Calculated properties

In experiments on unstrained NiCrAs (P-62m), the saturation moment per atom is 0.3713 μB (powder, 4.2 K, SQUID magnetometry).
Q: What does GGA-PBEsol give for NiCrAs in P-62m (-3.6% biaxial strain in (0001), no Poisson relaxation)?
A: The total magnetic moment per atom is 0.82 μ_B/atom.